{"formula": "Ga3In3PAs5", "sg": "No. 25", "case": "+1.5% axial strain in the [001] direction", "xc": "DFT-r2SCAN", "calculated min. direct gap [eV]": 0.378}
{"formula": "ordered Hf0.5Zr0.5O2", "sg": "No. 88", "case": "-1.2% axial strain in the [001] direction", "xc": "WC", "calculated min. direct gap [eV]": 4.138}
{"formula": "TaInSr2O6", "sg": "No. 12", "case": "ε_biax = +1% in the (100) plane", "xc": "DFT-PBEsol", "calculated min. direct gap [eV]": 3.880, "measured": "unstrained TaInSr2O6 (P21/c): band gap 3.84 eV (powder, diffuse reflectance)"}
{"formula": "ScYO3", "sg": "P3m1", "case": "at 10 GPa", "xc": "GW (G0W0@PBE)", "calculated min. direct gap [eV]": 6.233}
{"formula": "Ga2CdO4", "sg": "No. 82", "xc": "DFT-r2SCAN", "calculated min. direct gap [eV]": 2.355, "measured": "Ga2CdO4 (Fd-3m): band gap 3.5 eV (powder, diffuse reflectance)"}
{"formula": "Zn2SiGeP4", "sg": "Pc", "xc": "HSE06@PBE", "calculated min. direct gap [eV]": 2.102}
{"formula": "LaRbOSe", "sg": "No. 25", "xc": "DFT-PBEsol", "calculated min. direct gap [eV]": 1.094}
{"formula": "MoW2O9", "sg": "No. 123", "xc": "DFT-r2SCAN", "calculated min. direct gap [eV]": 0.883}
{"formula": "TiO2", "sg": "No. 154", "case": "ε_biax = +1.6% in the (0001) plane", "xc": "GW (G0W0@PBE)", "calculated min. direct gap [eV]": 5.666, "measured": "unstrained TiO2 (anatase, I41/amd): smallest direct gap 3.5 eV"}
{"formula": "β-tridymite SiO2", "sg": "No. 194", "case": "ε_biax = +1.6% in the (10-10) plane", "xc": "HSE06@PBE", "calculated min. direct gap [eV]": 7.082, "measured": "unstrained SiO2 (P42/mnm): optical gap 8.75 eV (single crystal, 290 K, optical absorption threshold)"}
{"formula": "ordered Sc0.5Ga0.5BN2", "sg": "No. 111", "xc": "r2SCANh", "calculated min. direct gap [eV]": 3.725}
{"formula": "SrH2", "sg": "Fm-3m", "xc": "PBE+SOC", "calculated min. direct gap [eV]": 2.846}
{"formula": "Hf2ScKO6", "sg": "No. 38", "xc": "GW (G0W0@PBEsol)", "calculated min. direct gap [eV]": 6.081}
{"formula": "ordered Ge0.25Si0.75", "sg": "No. 8", "case": "ε_biax = -1% in the (001) plane", "xc": "PBE+rVV10L", "calculated min. direct gap [eV]": 0.566}
{"formula": "zinc-blende ZnS", "sg": "No. 216", "case": "ε_biax = -1.5% in the (110) plane", "xc": "HSE06@PBE", "calculated min. direct gap [eV]": 3.410, "measured": "unstrained ZnS (β, zincblende, F-43m): band gap 3.84 eV"}
{"formula": "AlGa2PAs2", "sg": "No. 44", "case": "+1% biaxial strain in (001), no Poisson relaxation", "xc": "HSE06@PBE", "calculated min. direct gap [eV]": 1.683}